Simulation summary

With r²SCAN+U, we obtain for Sr$_3$GdCoO$_6$ (strontium gadolinium cobalt oxide) (R$\bar{3}$c) a net magnetization of 0.53 T.

Calculations on Zr$_2$V$_4$Zn$_3$C$_3$ (zirconium vanadium zinc carbide) (C2/c) with r²SCAN yield a net magnetization of 0.069 T and a spin polarisation P(E$_F$) of -10 %.

Calculations on La$_6$Co$_{13}$Sb (lanthanum cobalt antimonide) (I4/mcm) with r²SCAN yield a net magnetization of 0.63 T and a spin polarisation P(E$_F$) of -40 %.

Calculations on BaAm$_2$S$_4$ (barium americium sulfide) (Pnma) with r²SCAN+rVV10 yield a net magnetization of 0.76 T and a spin polarisation P(E$_F$) of 100 %.

Calculations on KMnPaO$_5$ (potassium manganese protactinium oxide) (C2/c) with r²SCAN+U yield a net magnetization of 0.27 T.

Calculations on Na$_4$CeNp$_3$Te$_8$ (sodium cerium neptunium telluride) (R$\bar{3}$m) with r²SCAN+rVV10 yield a net magnetization of 0.29 T.

With r²SCAN+rVV10, we obtain for C$_8$H$_{16}$Au$_2$N$_8$Ni (C2/m) a net magnetization of 0.066 T.

With r²SCAN+U, we obtain for Rb$_2$LiTiF$_6$ (rubidium lithium titanium fluoride) (Immm) a net magnetization of 0.083 T.

With r²SCAN, we obtain for K$_4$PaO$_5$ (potassium protactinium oxide) (P$\bar{1}$) a net magnetization of 0.063 T.

With r²SCAN+rVV10, we obtain for EuSn$_3$I$_8$ (europium tin iodide) (R$\bar{3}$m) a net magnetization of 0.16 T.

Calculations on BaCe$_2$FeS$_5$ (barium cerium iron sulfide) (I4/mcm) with r²SCAN yield a net magnetization of 0.33 T.

With r²SCAN+U, we obtain for Ba2CuMgFe2F14 (C2/c) a net magnetization of 0.40 T.

With r²SCAN, we obtain for the Mn-Fe compound Mn$_{12}$Fe$_{17}$ (I$\bar{4}$3m) a net magnetization of 1.49 T and a spin polarisation P(E$_F$) of -37 %.

With r²SCAN, we obtain for KRa4F10 (I4/m) a net magnetization of 0.036 T and a spin polarisation P(E$_F$) of -99 %.

Calculations on the Ti-Ni-Ga compound Ti$_6$Ni$_5$Ga (P$\bar{1}$) with r²SCAN yield a net magnetization of 0.18 T and a spin polarisation P(E$_F$) of 19 %.

Calculations on NiIrZnIn (F-43m) with r²SCAN yield a net magnetization of 0.058 T and a spin polarisation P(E$_F$) of 0.0 %.

With r²SCAN+U, we obtain for BiCr$_2$IrO$_8$ (bismuth chromium iridium oxide) (Cmmm) a net magnetization of 0.35 T and a spin polarisation P(E$_F$) of 80 %.

Calculations on MgCr2Te4 (Fd-3m) with r²SCAN+rVV10 yield a net magnetization of 0.36 T.

With r²SCAN, we obtain for the Hf-Co-Al compound HfCoAl$_4$ (Pmma) a net magnetization of 0.064 T and a spin polarisation P(E$_F$) of 6 %.

With r²SCAN+U, we obtain for BaMnNpO$_5$ (barium manganese neptunium oxide) (C2/c) a net magnetization of 0.52 T.

With r²SCAN+rVV10, we obtain for CsCdRuBr$_6$ (cesium cadmium ruthenium bromide) (C2) a net magnetization of 0.036 T.

Calculations on YMn₂PaO₈ (C2) with r²SCAN+U yield a net magnetization of 0.51 T.

With r²SCAN+rVV10, we obtain for CsIn2NpBr6 (R3) a net magnetization of 0.12 T.

With r²SCAN, we obtain for Hf2Cr3Mn (C2/m) a net magnetization of 0.008 T and a spin polarisation P(E$_F$) of -12 %.

Calculations on the Fe-Ga compound Fe$_5$Ga (Cmmm) with r²SCAN yield a net magnetization of 2.11 T and a spin polarisation P(E$_F$) of -34 %.

With r²SCAN+rVV10, we obtain for Tl$_2$Ac$_2$PaS$_6$ (thallium actinium protactinium sulfide) (C2/m) a net magnetization of 0.033 T.

Calculations on Y2Co4Si3P (P4mm) with r²SCAN yield a net magnetization of 0.11 T and a spin polarisation P(E$_F$) of 26 %.

With r²SCAN, we obtain for the Fe-Ni-Rh compound Fe$_2$NiRh (Pmmm) a net magnetization of 1.87 T and a spin polarisation P(E$_F$) of -71 %.

Calculations on the Ni-Pt compound NiPt (I4/mmm) with r²SCAN yield a net magnetization of 0.53 T and a spin polarisation P(E$_F$) of -62 %. Experimentally, Ni0.5Pt0.5 (alloy, Fm-3m) has a saturation moment per atom of 0.22 μB (average moment per atom).

With r²SCAN, we obtain for the Ti-Bi compound Ti$_3$Bi (Pm$\bar{3}$n) a net magnetization of 0.41 T and a spin polarisation P(E$_F$) of 2 %.

With r²SCAN, we obtain for NiAuSe$_4$ (nickel gold selenide) (P2/m) a net magnetization of 0.091 T and a spin polarisation P(E$_F$) of 79 %.

Calculations on Rb$_3$Li$_2$VF$_8$ (rubidium lithium vanadium fluoride) (P$\bar{3}$m1) with r²SCAN+U yield a net magnetization of 0.11 T.